With r2SCAN, we obtain for YScBN3 (space group #6) an enthalpy of formation of -1.21 eV/atom.
Calculations on Hf3SnO8 (space group Amm2) with PBEsol yield an enthalpy of formation of -3.13 eV/atom.
With MACE-MPA-0 (machine-learned potential), we obtain for Ca2AuAlO4 (calcium gold aluminum oxide) (space group #123) an enthalpy of formation of -1.99 eV/atom.
Calculations on rock-salt BaS (space group Fm-3m) with PBEsol yield an enthalpy of formation of -2.16 eV/atom. Measurements on it find a formation enthalpy of -460.2 kJ/mol (298.15 K).
Calculations on NbCo2Al (space group P4/mmm) with PBEsol yield an enthalpy of formation of -0.38 eV/atom.
Calculations on intermetallic IrCu5 (space group #166) with PBE yield an enthalpy of formation of 0.39 eV/atom.
Calculations on TlTaS3 (space group Pnma) with MACE-MPA-0 (machine-learned potential) (remark: doubtful: it relaxed to a cell whose proportions differ from the given one's by over 8%) yield an enthalpy of formation of -0.81 eV/atom.
With PBE+D3(BJ), we obtain for Mo2SeTe3 (space group P3m1) an enthalpy of formation of -0.35 eV/atom.
Calculations on TaMoS2Se2 (space group #156) with SCAN (remark: doubtful: it includes the strain energy of another functional's geometry) yield an enthalpy of formation of -0.88 eV/atom.
With r2SCAN, we obtain for M-type YTaO4 (remark: doubtful: it includes the strain energy of another functional's geometry) an enthalpy of formation of -3.56 eV/atom. In the lab, YTaO4 (C2/c) shows a formation enthalpy of -2067 kJ/mol (powder, 298 K, oxide melt solution calorimetry).
With r2SCAN+rVV10, we obtain for WTaS4 (tungsten tantalum sulfide) (space group #187) an enthalpy of formation of -1.10 eV/atom.
With PBE+D3(BJ), we obtain for Al4Te2SeS (space group P3m1) an enthalpy of formation of -0.48 eV/atom.
Calculations on LaSc2YO6 (lanthanum scandium yttrium oxide) (space group #155) with PBEsol (remark: doubtful: it includes the strain energy of another functional's geometry) yield an enthalpy of formation of -3.55 eV/atom.
Calculations on Ba4HfSnZr2O12 (space group P4/mmm) with PBEsol yield an enthalpy of formation of -3.16 eV/atom.
With PBE+D3(BJ), we obtain for TaSnS2Se2 (space group #156) an enthalpy of formation of -0.54 eV/atom.
Calculations on ordered Mg0.5Zn0.5SnO3 (space group #146) with r2SCAN+D3(BJ) (remark: doubtful: it includes the strain energy of another functional's geometry) yield an enthalpy of formation of -2.06 eV/atom.